DFT results

hexagonal Si2CGe (P63mc, #186) ((0001) biaxial strain, ε = -1.5%) was studied in GFN1-xTB (tight binding), where its average DOS within approximately ±0.2 eV of the Fermi level equals 0.078 states/eV per atom, its E(ε) − E(0) equals 5.552 meV atom⁻¹ and its avg. in-plane stress (+ = tension) equals -3.513 GPa.

Within AM05, tetragonal YIrCoSi2 (I-4m2, #119) is found to have an average DOS within approximately ±0.2 eV of the Fermi level of 0.423 states/eV per atom.

Li2CuSn (F-43m) was studied in r²SCAN, where its average DOS within approximately ±0.2 eV of the Fermi level equals 0.252 states/eV per atom and its Fermi-surface average of v_F equals 10.22 10⁵ m/s.

hexagonal ZnTi (P-6m2, #187) was studied in r²SCAN, where its average DOS within approximately ±0.2 eV of the Fermi level equals 0.817 states/eV per atom, its Drude ħω_p (rms average over x, y and z) equals 3.784 eV, its intraband plasma frequency ω_p (E ∥ ab) equals 4.541 eV, its unscreened plasma frequency along c equals 1.310 eV, its direction-averaged ρλ equals 13.92 10⁻¹⁶ Ω m² and its basal-plane resistivity scaling figure of merit (ρ_0λ) equals 10.14 10⁻¹⁶ Ω m².

Within r²SCAN, PdNi2Sn (P4/mmm) (remark: doubtful: the average over energy may be far from the value at the Fermi level itself, and can even change the other way) is found to have an average DOS within approximately ±0.2 eV of the Fermi level of 0.587 states/eV per atom.

Within PBEsol+SOC, hexagonal Ca2PtAuP2 (P-6m2, #187) ((001) biaxial strain, ε = +1.5%) is found to have an average DOS within approximately ±0.2 eV of the Fermi level of 0.288 states/eV per atom.

Within PBEsol, cubic MgAu2Al (Fm-3m, #225) is found to have an average DOS within approximately ±0.2 eV of the Fermi level of 0.264 states/eV per atom, a Fermi-surface average of v_F of 13.07 10⁵ m/s, a modulus of rigidity (Hill average) of 29.59 GPa, a Young's modulus (Voigt–Reuss–Hill average) of 81.85 GPa, a single-crystal elastic constant C11 of 133.2 GPa and a single-crystal elastic constant C12 of 108.3 GPa.

orthorhombic Sc2Rh2Zn (Immm, #71) was studied in optB88-vdW, where its average DOS within approximately ±0.2 eV of the Fermi level equals 0.561 states/eV per atom.

monoclinic AgAl5 (C2/m, #12) (lattice parameters set to NiAl5 values) was studied in HSE12s, where its average DOS within approximately ±0.2 eV of the Fermi level equals 0.312 states/eV per atom.

Within PBEsol+SOC, orthorhombic MnCoIrSn (Pmmm, #47) is found to have an average DOS within approximately ±0.2 eV of the Fermi level of 0.694 states/eV per atom, a largest local spin magnetic moment μ_spin of 3.363 μ_B and a largest magnitude of the atomic orbital moment μ_L of 0.054 μ_B.

ReFePd (P3m1) was studied in WC (remark: not the ground state; doubtful), where its average DOS within approximately ±0.2 eV of the Fermi level equals 0.989 states/eV per atom and its Fermi-surface average of v_F equals 3.754 10⁵ m/s.

tetragonal SrTiPd2Al (I-4m2, #119) was studied in LDA, where its average DOS within approximately ±0.2 eV of the Fermi level equals 1.183 states/eV per atom.

orthorhombic TiMo3B4 (Pmm2, #25) was studied in optB86b-vdW, where its average DOS within approximately ±0.2 eV of the Fermi level equals 0.386 states/eV per atom.

Ta2GeC (P63/mmc) was studied in revTPSS, where its average DOS within approximately ±0.2 eV of the Fermi level equals 0.310 states/eV per atom.

tetragonal ordered Sn0.25Ge0.75 (P-4m2, #115) (under +3.38% shear between [110] and [001]) was studied in TPSS, where its average DOS within approximately ±0.2 eV of the Fermi level equals 0.058 states/eV per atom.

tetragonal La4SnSe3 (I4/mmm, #139) (-0.8% [100] uniaxial strain) was studied in HSE06, where its average DOS within approximately ±0.2 eV of the Fermi level equals 0.343 states/eV per atom, its E(ε) − E(0) equals 0.954 meV atom⁻¹ and its uniaxial stress σ (positive in tension) equals -1.276 GPa.

Cu was studied in vdW-DF-cx, where its average DOS within approximately ±0.2 eV of the Fermi level equals 0.287 states/eV per atom and its Fermi-surface average of v_F equals 11.34 10⁵ m/s.

Within r²SCAN, orthorhombic CoIrGe2 (Pmn21, #31) (-1% [010] uniaxial strain) is found to have an average DOS within approximately ±0.2 eV of the Fermi level of 0.698 states/eV per atom, an E(ε) − E(0) of 0.715 meV atom⁻¹ and a uniaxial stress σ (positive in tension) of -1.706 GPa.

trigonal Pt2S2SeTe (P3m1, #156) was studied in TM, where its average DOS within approximately ±0.2 eV of the Fermi level equals 0.208 states/eV per atom.

Experiment gives Nb (Im-3m) a plasma energy of 7.91 eV (from infrared Drude fit, optical) and a product of resistivity and mean free path of 3.72 10⁻¹⁶ Ω m² (the material constant of Mayadas et al.). Nb (Im-3m) was studied in PBEsol, where its average DOS within approximately ±0.2 eV of the Fermi level equals 1.509 states/eV per atom, its Fermi-surface average of v_F equals 5.678 10⁵ m/s, its Drude ħω_p (rms average over x, y and z) equals 9.438 eV and its direction-averaged ρλ equals 3.823 10⁻¹⁶ Ω m².

orthorhombic TaNi2Cu (Pmmm, #47) was studied in r²SCAN, where its average DOS within approximately ±0.2 eV of the Fermi level equals 0.691 states/eV per atom and its Fermi-surface average of v_F equals 3.755 10⁵ m/s.

orthorhombic Ir4Ni (Immm, #71) was studied in mBEEF, where its average DOS within approximately ±0.2 eV of the Fermi level equals 1.103 states/eV per atom.

rhombohedral HfZrCSe (R3m, #160) (lattice parameters set to HfZrCS values) was studied in vdW-DF-cx, where its average DOS within approximately ±0.2 eV of the Fermi level equals 0.097 states/eV per atom.

trigonal TiV2CN2 (P-3m1, #164) was studied in LDA, where its average DOS within approximately ±0.2 eV of the Fermi level equals 0.629 states/eV per atom.